KCu3S2 (R-3m) by PET-OMAD-S (machine-learned potential) -> volume 17.6 Å³ per atom; vs measured: KCu3S2 (C2/m): volume = 18.23 Å³/atom (diffraction)
Mn2Co3Si (Cmmm), +3% biaxial strain parallel to (001) by BEEF-vdW -> electronic density of states near the Fermi level (within about 0.4 eV) 0.593 states/eV per atom, spin polarization near EF 67.69 %, maximum local spin moment 3.112 Bohr magnetons
K2FeO2F4 (C2/m) by r²SCAN -> heat of formation -1.99 eV/atom
Ni3HgAlGa (Pmmm), -0.5% biaxial strain parallel to (001) by r²SCAN -> first-shell Ga bond distance (max.) 2.503 Å, strain perpendicular to the (001) plane 0.603 %
SrLaAsSe (C2) by PET-MAD-S 1.6+D3(BJ) (machine-learned potential) -> bulk elastic modulus 52 GPa
Cd4AgAl3 (P4/mmm) by PBEsol -> heat of formation 0.09 eV/atom
CrGeAl2 (I4/mmm) by WC -> total magnetic moment per atom 0.00 μB/atom
CCl4 (Fdd2) by r2SCAN+D3(BJ) -> hole effective mass (harmonic mean over directions) 3.879 mₑ
CaPb2Te3 (P-3m1), constrained to the SrPb2Te3 lattice by PET-OMAD-S (machine-learned potential) -> G_VRH 20.24 GPa, aggregate Young's modulus Y (VRH) 50.72 GPa, C11 58.17 GPa, C12 16.97 GPa, C13 26.46 GPa, C33 52.54 GPa
NiNa2CuO4 (P2/m) by BEEF-vdW -> electronic density of states near the Fermi level (within about 0.2 eV) 0.446 states/eV per atom, spin polarization near EF -11.76 %, maximum local spin moment 0.755 Bohr magnetons
CrCdO6I (P312) by r²SCAN -> maximum local spin moment 2.801 Bohr magnetons
PbMgS2 (P3m1) by AM05 -> hole effective mass (harmonic mean over directions) 0.650 mₑ
Cu5Zn2Al (I4/mmm) by MACE-MPA-0 (machine-learned potential) (remark: without LO-TO splitting) -> ω_max(Γ) 276 cm⁻¹
Hf2VS5Te (P3m1) by r2SCAN+rVV10 -> electronic density of states near the Fermi level (within about 0.2 eV) 0.336 states/eV per atom, spin polarization near EF 78.60 %, maximum local spin moment 1.418 Bohr magnetons
Ba4Pt (Pm-3m) by HISS -> computed band-gap energy 0.00 eV
Mg4SeSTe2 (P1) by r²SCAN -> energy per atom referenced to the I-4 atomic arrangement 14.90 meV per atom
Ge3Sb2Se3Te3 (R3m) by HSE06 (remark: doubtful: it includes the strain energy of another functional's geometry) -> heat of formation -0.10 eV/atom
LaNbO4 (I41/a) by PBEsol -> volume 13.8 Å³ per atom; vs measured: LaNbO4 (C2/c): volume = 13.85 Å³/atom (diffraction)
CS2 (P42/mnm), at 2 GPa by MGGAC -> computed band-gap energy 2.81 eV
Sr5Ca (P4/mmm) by WC -> heat of formation -0.02 eV/atom
Ga2AlSb2P (Imm2) by PBEsol -> heat of formation -0.21 eV/atom
Gd2CN2O2 (P-3m1), -0.75% biaxial strain parallel to (0001) by MS1 -> hole effective mass (harmonic mean over directions) 3.420 mₑ, maximum local spin moment 6.821 Bohr magnetons
C8H7NS2 (P21) by r2SCAN+D4 -> hole effective mass (harmonic mean over directions) 3.949 mₑ
HfTiGe2O8 (I-4), -0.8% biaxial strain parallel to (001) by HSE06+BSE -> EB of the lowest-lying direct exciton 0.779 eV, E_opt (first bright exciton) 3.627 eV, reflectance at 589 nm 15.06 %, n at 589 nm 2.268